Calculated properties

| formula | symmetry | system | observed | theory | remark | result |
|---|---|---|---|---|---|---|
| InSbSe2Te | - | sheet, on the lattice of BiSbSe2Te | - | HSE06 hybrid DFT | - | theoretical Eg 1.2 eV |
| Zn2MgO3 | Cm | biaxial ε∥ = +1.2%, (100) plane | Zn2MgO3 (alloy, P63mc): band gap = 3.99 eV (film, optical transmission) | HSE06@PBE | - | theoretical Eg 3.3 eV |
| TaInSn2O6 | P4/mmm | - | - | r2SCAN+rVV10 | without LO-TO splitting | maximum zone-center phonon frequency (no LO-TO splitting) 785 cm-1 |
| W2SSe3 | Pmm2 | - | - | GFN1-xTB (tight binding) | - | cell volume per atom 18 A^3/atom |